Simulation summary

| Crystal | Symmetry | Case | Functional | Remark | Result | lab value |
|---|---|---|---|---|---|---|
| B₂CeIr₃ | P6/mmm | in the unit cell of LuIr₃B₂ | PBE | - | theoretical band gap 0.00 eV | unstrained B2CeIr3 (phase not stated): band gap = 0 eV (a metal, no gap) |
| HfO₄Zr | P4̄m2 | +3% uniaxial strain parallel to [001] | PET-OMAD-S (machine-learned potential) | - | energy relative to the unstrained cell 8.025 meV/atom; uniaxial stress, positive in tension 7.403 GPa | - |
| Hf2SnSe6 | P-3m1 | - | rev-vdW-DF2 | - | energy of formation -1.01 eV/atom | - |
| CuAl2-type NiTa₂ | I4/mcm | - | PBEsol | - | volume 15.2 Å³/atom | volume = 15.69 Å³/atom (diffraction) |
| In₂PSb | Cm | - | PET-OMat-S (machine-learned potential) | doubtful: it relaxed to a cell whose proportions differ from the given one's by over 8% | volume 25.3 Å³/atom | - |
| Ga₄SSe₃ | - | atomically thin sheet | PBEsol | doubtful | electron affinity 3.96 eV | - |
| LuO₃Sc | P3m1 | +2.4% equibiaxial strain in (0001) | HSE06 | - | theoretical smallest direct gap 5.778 eV | - |
| GeO₄Sn₃ | Cm | - | LAK | - | theoretical smallest direct gap 2.161 eV | - |
| S₂Sb₂Te | I4/mmm | - | PBE | - | volume 26.2 Å³/atom | - |
| In6GaP7 | R3m | - | GFN1-xTB (tight binding) | without LO-TO splitting | top optical phonon 362 cm-1 | - |
| calcite-type ScBO3 | R-3c | +3.6% shear strain between [0001] and [1-100] | PBEsol | - | mean distance to the nearest neighbour 1.527 Å; shortest distance from O to its first shell of neighbours 1.384 Å; longest distance from O to its first shell of neighbours 1.384 Å | - |
| ReS₃SeV | P3m1 | in the unit cell of SnReS₃Se | PBE+D3(BJ) | - | theoretical band gap 0.00 eV | - |